Calculated properties

According to PBEsol, NbV (Pm-3m) (on the lattice of NbW) (remark: without LO-TO splitting) has a highest-frequency Γ mode without LO–TO splitting of 214 1/cm. Measurements on unstrained NbC (Fm-3m) find a Young's modulus of 580 GPa. Measurements on unstrained NbC (cubic, Fm-3m) find a shear modulus of 200 GPa (293 K). Measurements on unstrained NbC (rock salt, Fm-3m) find a C11 of 620 GPa (single crystal) and a C12 of 200 GPa (single crystal). At the PBEsol level, NbC (Fm-3m) (on the lattice of HfC) shows an average DOS within approximately ±0.2 eV of the Fermi level of 0.407 states/eV per atom, an avg. Fermi velocity v_F of 7.493 10⁵ m/s, a Hill shear modulus of 161.2 GPa, an isotropic Young's modulus in the Voigt–Reuss–Hill (VRH) scheme of 381.5 GPa, an elastic constant C11 of 438.1 GPa and an elastic constant C12 of 82.52 GPa. At the PBE level, HfZrTi2O8 (C2/m) shows a m_h* (harmonic average over directions) of 1.915 m_e. Experimentally, FePt (P4/mmm) has a formation enthalpy of -45.9 kJ/mol (give or take 0.02). According to PBE, cubic iron platinum (Pm-3m, no. 221) (remark: not the ground state) has a formation enthalpy of -0.07 eV atom⁻¹. According to PET-OMAD-S (machine-learned potential), Hg8S5Se3 (P3m1) (+0.8% uniaxial strain along [0001]) has an energy relative to the unstrained structure of 0.339 meV/atom and an axial stress under uniaxial loading (tensile positive) of 0.504 GPa. According to PBEsol, hexagonal RbBiTe2 (P63/mmc, no. 194) has a B_0 of 27 GPa. At the PBE+D3(BJ) level, trigonal SnSeTe (P3m1, no. 156) shows a mass density of 6.580 g cm⁻³, a nearest-neighbor distance averaged over all atoms of 2.865 Å, a unit-cell parameter a of 4.058 Å, a lattice constant c of 5.756 Å and a ⟨d⟩ from the Sn site to its 6 NNs of 2.886 Å. According to LDA, β-InGaO3 (-0.8% biaxial strain in the (001) plane) (remark: doubtful) has a m_h* (harmonic average over directions) of 3.485 m_e. According to PBEsol, LiCoSc2 (Fm-3m) (on the lattice of LiRhSc2) has an average DOS within approximately ±0.2 eV of the Fermi level of 0.691 states/eV per atom, an avg. Fermi velocity v_F of 3.589 10⁵ m/s and a largest single-site spin moment (m_max) of 0.000 Bohr magnetons. At the PBE level, monoclinic YIn2Al2N5 (Cm, no. 8) shows a cell volume per atom of 14.0 Å³/atom. At the PBE+SOC level, a sheet of HfSnS2Se2 (+3% uniaxial strain in its plane, at right angles to a shortest lattice vector, other dimensions held) (remark: doubtful) shows a work function of 5.80 eV. According to MACE-MPA-0 (machine-learned potential), orthorhombic NbW2Mo2 (Fmm2, no. 42) (-0.75% biaxial strain in the (001) plane) has an energy relative to the unstrained structure of 2.750 meV/atom and a direction-averaged in-plane stress σ_ip (positive for tension) of -3.655 GPa. According to PET-OMat-S (machine-learned potential), rhombohedral YSc6N7 (R-3m, no. 166) (-1.5% biaxial strain in the (0001) plane) has an energy relative to the unstrained structure of 7.608 meV/atom and a direction-averaged in-plane stress σ_ip (positive for tension) of -6.936 GPa. According to vdW-DF-C09, monoclinic SnMoS4 (P21/m, no. 11) (-0.5% biaxial strain in the (001) plane) has an average DOS within approximately ±0.4 eV of the Fermi level of 0.256 states/eV per atom. At the LDA level, zinc-blende boron monophosphide (+1.5% biaxial strain in the (001) plane) shows an energy relative to the unstrained structure of 6.245 meV/atom and a direction-averaged in-plane stress σ_ip (positive for tension) of 5.756 GPa. As measured, Li2TiGeO5 (P4/nmm) has a = 6.611, c = 4.437 Å (X-ray powder diffraction). According to PBEsol, natisite-type Li2TiGeO5 has a unit-cell parameter a of 6.608 Å, a lattice constant c of 4.420 Å, a mass density of 3.688 g cm⁻³, a nearest-neighbor distance averaged over all atoms of 1.808 Å, a shortest Ge–neighbor distance in the first coordination shell of 1.756 Å and a d_max from Ge to its first coordination shell of 1.756 Å. According to MACE-MPA-0 (machine-learned potential), tetragonal Ti3Ta2Ru4Cu (P4mm, no. 99) has a B_0 of 192 GPa. At the optB88-vdW level, TiTa2NbO8 (Immm) shows a formation enthalpy of -3.03 eV atom⁻¹. According to PBE, rhombohedral AlBiFe2O6 (R3, no. 146) has a formation enthalpy of -1.59 eV atom⁻¹. According to PBE+D3(BJ), Sn2SSe3 (P3m1) has a cell volume per atom of 24.8 Å³/atom. At the PBEsol level, monoclinic Co3Pt2 (C2/m, no. 12) shows a cell volume per atom of 12.4 Å³/atom. According to HSE06, monoclinic Na2H2OS (Pm, no. 6) (+1.6% uniaxial strain along [001]) has a calculated energy band gap of 4.28 eV. According to PBE, trigonal Ta3NbV2N6 (P321, no. 150) (+0.8% biaxial strain in the (0001) plane) has a cell volume per atom of 10.9 Å³/atom. At the PET-MAD-S 1.6 (machine-learned potential) level, tetragonal ordered HgS0.5Se0.5 (P-4m2, no. 115) (remark: without LO-TO splitting) shows a highest-frequency Γ mode without LO–TO splitting of 217 1/cm. According to PBEsol, tetragonal Ca2TiRuO6 (I4/m, no. 87) has a lowest zone-centre optic mode frequency (negative when imaginary) of -100.4 1/cm. At the MACE-MPA-0+D3(BJ) (machine-learned potential) level, 3R-MoS2 (R3m) (at 0.5 GPa) shows a lowest zone-centre optic mode frequency (negative when imaginary) of 293.1 1/cm. According to rVV10, monoclinic Cu2Ge2Se2TeS (Pm, no. 6) has a mass density of 5.813 g cm⁻³, a nearest-neighbor distance averaged over all atoms of 2.547 Å, a unit-cell parameter a of 3.945 Å, a unit-cell parameter b of 3.835 Å, a lattice constant c of 11.14 Å and a lattice angle β of the conventional cell of 91.15 °. According to PBE, tetragonal Ca2BiTaO6 (P4/mmm, no. 123) has an average DOS within approximately ±0.2 eV of the Fermi level of 0.099 states/eV per atom. According to MACE-MPA-0 (machine-learned potential), tetragonal Ba3ZnP2O (P4/mmm, no. 123) has a B_0 of 33 GPa. Experimentally, unstrained ZrN (Fm-3m) has a volume of 11.99 Å³/atom (diffraction). According to r2SCAN, rock-salt ZrN (Fm-3m) (+3% biaxial strain in the (110) plane) has a cell volume per atom of 12.5 Å³/atom. At the PBE+U level, tetragonal LiNi2FeO4 (P-421m, no. 113) shows a net spin moment of 0.00 μB/atom. At the r2SCAN level, HfWTi2O8 (Imm2) (-0.8% uniaxial strain along [010]) shows a net spin moment of 0.17 μB/atom.